Calculated properties

formula  space group  case  functional  remark  result  measured
Al2 C3 N3 Ti8  P3m1  oxygen substituting for nitrogen (site 2 of 3), dopant: O, 16.7%  r2SCAN  -  density of states within about 0.4 eV of the Fermi level 0.388 states/eV per atom  -
Cr1 Fe1 Mn1 Ni5  Immm  -  SOGGA  doubtful  energy of formation -0.04 eV per atom  -
Se8 Ta1 Ti1 Zr2  C2/m  bromine substituting for selenium (site 1 of 4), sublattice concentration 1/16  rVV10  -  density of states within about 0.4 eV of the Fermi level 0.382 states/eV per atom  -
Bi2 Pd1 Y1(101)  P4/nmm  film 8.2 angstroms in thickness  vdW-DF3-opt2  doubtful: it includes the strain energy of another functional's geometry  surface energy 0.88 J/m²  -
B2 Co1 Pt1  C2/m  -  SG4  -  calculated band gap 0.00 eV  -
FeCo5Al6  Cmmm  (010) surface, 12.0 Å film  WC  doubtful: it includes the strain energy of another functional's geometry  surface energy 2.66 J/m²  -
Mg2Zn2SeTe3  Pm  -  r2SCAN  -  lattice constant a 7.525 Å; lattice constant b 4.354 Å; lattice constant c 7.609 Å  -
Cr2 Se3  P-31c  titanium substituting for chromium (site 2 of 3), sublattice concentration 1/16  PET-OMat-S (machine-learned potential)  -  substitution energy -1.71 eV  -
Mo2 Ru1 Ti2(110)  I4/mmm  film 6.5 angstroms in thickness  PBEsol  -  surface energy 2.85 J/m²  -
double perovskite Sr2CoNbO6  Fm-3m  hafnium substituting for niobium, sublattice concentration 1/4  r2SCAN  doubtful: the cells may be in different spin or electronic states, so their differences needn't come from the stated change  lattice constant a 7.929 Å; mean distance from the doped site to its 6 nearest neighbours 2.055 Å; change in volume per atom 6.604 %  -
wurtzite InAs  P63mc  -  LC-ωPBE  -  calculated widest gap near the Fermi level 5.367 eV; calculated gap between filled and empty levels 5.367 eV  InAs (wurtzite, P63mc): band gap = 0.48 eV (nanostructure, 10 K, polarized photocurrent spectroscopy)
S8 Ta1 V1 W2  P3m1  neutral oxygen interstitial defect, 36-atom host supercell  rVV10  -  largest shift of a host atom 0.133 Å  -
Al1 F6 K2  -  (10-10)-oriented film, ≈10-Å-thick layer with the outermost K substituted by Na, indices in the ordered crystal's lattice basis  TM  -  density of states within about 0.2 eV of the Fermi level 1.341 states/eV per atom  -
B4 Fe3(010)  Immm  film 7.4 angstroms in thickness  GAM  doubtful: it includes the strain energy of another functional's geometry  surface energy 3.39 J/m²  -
Mg2Pt  I4/mcm  (101) surface, 18.9 Å film  r2SCAN  doubtful  density of states within about 0.2 eV of the Fermi level 0.314 states/eV per atom  -
Zr3S5Te  P31m  sheet, 1 layer  HSE06+D3  -  mean distance to the nearest neighbour 2.596 Å; height between the outermost atoms 3.309 Å; lattice constant a 6.438 Å  -